DFT results

rhombohedral CoAlF6(10-10) slab in R-3, 4.3 Å thick film
functional: DFT-r2SCAN
largest local spin magnetic moment μ<sub>spin</sub>: 3.173 Bohr magnetons

La3MnGaS7 in P63
functional: B1WC
remark: not the ground state
largest local spin magnetic moment μ<sub>spin</sub>: 4.382 Bohr magnetons

Ni3V2O8 in Cmce
functional: TM
largest local spin magnetic moment μ<sub>spin</sub>: 1.601 Bohr magnetons
experiment: ordered moment = 2.4 μB (single crystal, for Ni, 0.1 K, single-crystal neutron diffraction)

tetragonal LaVO4 in I41/amd, Ce substituting for V, 1 in 6
functional: mBEEF
largest local spin magnetic moment μ<sub>spin</sub>: 0.189 Bohr magnetons

La<sub>3</sub>MnGaSe<sub>7</sub> in #173
functional: DFT-r2SCAN
remark: not the ground state
largest local spin magnetic moment μ<sub>spin</sub>: 4.471 Bohr magnetons

CmO2 in Fm-3m
functional: TM
largest local spin magnetic moment μ<sub>spin</sub>: 6.086 Bohr magnetons

KRhF6 in R-3, (11-20) surface, 7.5 Å film
functional: DFT-r2SCAN
largest local spin magnetic moment μ<sub>spin</sub>: 1.113 Bohr magnetons

Cu<sub>2</sub>FeAlO<sub>4</sub> (10-10) in #164, 9.8 Å thick film
functional: r2SCAN+rVV10
largest local spin magnetic moment μ<sub>spin</sub>: 3.984 Bohr magnetons

KTlCl<sub>2</sub> in #166, neutral hydrogen interstitial defect, supercell size: 28 atoms
functional: MS-PBEl
remark: doubtful: differences from other cells or methods may come from unequal k-meshes, smearings or other settings
largest local spin magnetic moment μ<sub>spin</sub>: 0.336 Bohr magnetons

Hf<sub>2</sub>Zr<sub>2</sub>VS<sub>10</sub> in #12
functional: vdW-DF-cx
largest local spin magnetic moment μ<sub>spin</sub>: 1.111 Bohr magnetons

NiBi<sub>2</sub>O<sub>6</sub> (001) in #136, 19.5 Å thick film
functional: SOGGA
remark: doubtful
largest local spin magnetic moment μ<sub>spin</sub>: 0.792 Bohr magnetons

Li<sub>3</sub>IrO<sub>4</sub> in #2
functional: MGGAC
largest local spin magnetic moment μ<sub>spin</sub>: 1.154 Bohr magnetons

HfCrRuAl (110) in #216, 15.4 Å thick film
functional: DFT-HSE06
largest local spin magnetic moment μ<sub>spin</sub>: 3.618 Bohr magnetons

BaZrO3 in I4/mcm, Ga substituting for Zr, 1 in 6
functional: DFT-r2SCAN
largest local spin magnetic moment μ<sub>spin</sub>: 0.105 Bohr magnetons

Mg<sub>3</sub>MnO<sub>4</sub> (100) in #139, 8.5 Å thick film
functional: HSE12
remark: not the ground state
largest local spin magnetic moment μ<sub>spin</sub>: 4.398 Bohr magnetons

NaSrRu<sub>2</sub>O<sub>6</sub> in #26, neutral vacant strontium site, supercell size: 40 atoms
functional: HSE12
largest local spin magnetic moment μ<sub>spin</sub>: 1.654 Bohr magnetons

ferberite (FeWO<sub>4</sub>), (001) facet, 7.4 Å thick film
functional: r2SCAN+rVV10
largest local spin magnetic moment μ<sub>spin</sub>: 3.533 Bohr magnetons

Hf3V2Se9Te in P3m1
functional: HISS
largest local spin magnetic moment μ<sub>spin</sub>: 1.934 Bohr magnetons

alpha-NiMoO<sub>4</sub> in #12
functional: LDA+SOC
largest local spin magnetic moment μ<sub>spin</sub>: 1.473 Bohr magnetons
maximum magnitude of the site-projected orbital moment: 0.173 Bohr magnetons
experiment: ordered moment = 1.45 μB (for Ni, 1.5 K, neutron powder diffraction)

Cu<sub>2</sub>MnSiS<sub>4</sub> in #121
functional: vdW-DF2
largest local spin magnetic moment μ<sub>spin</sub>: 4.134 Bohr magnetons
experiment: Cu2MnSiS4 (Pmn21): ordered moment = 4.1 μB (for Mn, give or take 0.1, at 2 K, by neutron diffraction, on a powder)

MgSnF<sub>6</sub> in #148, antimony on the tin site, site fraction 1/4
functional: DFT-r2SCAN
remark: doubtful: differences from other cells or methods may come from unequal k-meshes, smearings or other settings
largest local spin magnetic moment μ<sub>spin</sub>: 0.246 Bohr magnetons

RbMnVCl6 in P312, (11-20) surface, 6.3 Å film
functional: DFT-r2SCAN
largest local spin magnetic moment μ<sub>spin</sub>: 4.395 Bohr magnetons

TiVO<sub>4</sub> (110) in #20, 13.8 Å thick film
functional: DFT-r2SCAN
largest local spin magnetic moment μ<sub>spin</sub>: 1.265 Bohr magnetons

Li2US3 in C2/m, No. 12
functional: DFT-PBEsol
largest local spin magnetic moment μ<sub>spin</sub>: 1.734 Bohr magnetons